formula	space group	system	lab value	functional	remark	result
PbZn3S2Se2	Pm	-	-	HSE	-	ρ 5.240 g/cm^3; mean nearest-neighbour distance 2.422 angstrom; lattice parameter a 6.697 angstrom; cell parameter along the b axis 4.032 angstrom; unit-cell parameter c 7.364 angstrom; conventional-cell β 94.63 degrees
LaLuCu2O2Se2	P4mm	+2% biaxial strain in the (100) plane	-	GGA-PBEsol	-	E(ε) − E(0) 6.683 meV atom⁻¹; average of the two in-plane principal stresses (tension taken as positive) 3.188 GPa
tetragonal Hf$_{3}$Mo$_{2}$Pd	P4/mmm	-	-	GGA-PBEsol	-	lowest zone-center optical phonon frequency (negative if imaginary) 64.03 cm-1; basal-plane ρ$_{e}$-ph at 300 K 21.52 μΩ cm; c-axis electron-phonon resistivity at 300 K 35.06 μΩ cm; e-ph coupling constant 0.580; mean free path l$_{e}$ of conduction electrons at 300 K 4.325 nm
Ni2In3	P-3m1	-	-	r²SCAN+SOC	-	density of states within about 0.2 eV of the Fermi energy 0.333 states/eV per atom
cubic RuCuTi$_{2}$	Fm$\bar{3}$m	-	-	HSE	-	calculated energy band gap 0.0 eV
orthorhombic Al$_{4}$TiGeO$_{10}$	Amm2	-	-	PBEsol+DMFT	-	largest long-lived d-shell local moment in the paramagnetic state 0.036 Bohr magnetons; maximum equal-time d-shell moment 1.172 Bohr magnetons
trigonal NbSn$_{3}$S$_{8}$	P$\bar{3}$m1	-	-	PBEsol+DMFT	-	calculated energy band gap 0.0 eV
hexagonal PtCd$_{5}$	P$\bar{6}$m2	-	-	GGA-PBEsol	-	out-of-plane (c-axis) ρλ product 12.33 10⁻¹⁶ Ω m²
tetragonal LaVO$_{4}$	-	-	LaVO4 (P21/c): highest zone-centre phonon 882 cm⁻¹ (single crystal, polarized Raman)	HSE	without LO-TO splitting	highest phonon wavenumber at q = 0 (without LO–TO splitting) 910 cm-1
Al3BP3Sb	Amm2	-	-	r²SCAN	-	calculated energy band gap 1.0 eV
YRhAuAg	Pmmm	-	-	r²SCAN	-	density of states within about 0.2 eV of the Fermi energy 0.116 states/eV per atom; Drude ħω_p (rms average over x, y and z) 3.436 eV; directionally averaged resistivity–mean free path product 37.16 10⁻¹⁶ Ω m²
MnNiCu2	I4/mmm	-	-	r²SCAN	-	density of states within about 0.2 eV of the Fermi energy 0.377 states/eV per atom; ⟨v$_{F}$⟩ 6.020 10⁵ m/s; spin polarisation near the Fermi level -20.47 %; largest on-site spin moment 3.832 Bohr magnetons
orthorhombic Cd$_{2}$SnZn$_{2}$Te$_{5}$	Imm2	-	-	GGA-PBEsol	-	volume 33 Å3/atom
Tl2HSCl	P4mm	-	-	PET-OMat-S (machine-learned potential)	-	lowest zone-center optical phonon frequency (negative if imaginary) -148.3 cm-1
MoTaC2	P3m1	-	-	vdW-DF-C09	-	density of states within about 0.2 eV of the Fermi energy 0.450 states/eV per atom
tetragonal PbSnSe$_{2}$	P4/mmm	-	-	HSE	-	volume 28 Å3/atom
orthorhombic Sc$_{4}$CS$_{2}$	Cmmm	-	-	GGA-PBEsol	-	lowest zone-center optical phonon frequency (negative if imaginary) 165.5 cm-1; e-ph coupling constant 0.242; mean free path l$_{e}$ of conduction electrons at 300 K 7.407 nm
OsRuP4	P2/m	-	-	GGA-PBEsol	-	E$_{form}$ -0.6 eV/atom
trigonal Pb$_{2}$H$_{2}$O$_{2}$ClBr	P3m1	-	-	GGA-PBEsol	-	calculated E$_{g}$ (direct) 3.224 eV
InGa3P4	Pmm2	-	-	HSE	doubtful: it includes the strain energy of another functional's geometry	E$_{form}$ -0.4 eV/atom
Sn3SiO8	Cmmm	-	-	GGA-PBEsol	-	volume 11 Å3/atom
PbMgSnTe3	Imm2	-	-	MACE-MPA-0 (machine-learned potential)	-	E$_{form}$ -0.5 eV/atom
rhombohedral V$_{3}$Mo$_{3}$Ge$_{2}$	R32	-	-	MACE-MPA-0 (machine-learned potential)	-	VRH shear modulus G 99.53 GPa; VRH-averaged elastic modulus E 254.4 GPa; elastic tensor component C$_{11}$ 311.5 GPa; elastic tensor component C$_{12}$ 120.8 GPa; elastic tensor component C$_{13}$ 131.8 GPa; elastic tensor component C$_{33}$ 331.2 GPa
CuAu-ordered AlGaN2	P-4m2	-	-	PET-OMAD-S (machine-learned potential)	-	volume 11 Å3/atom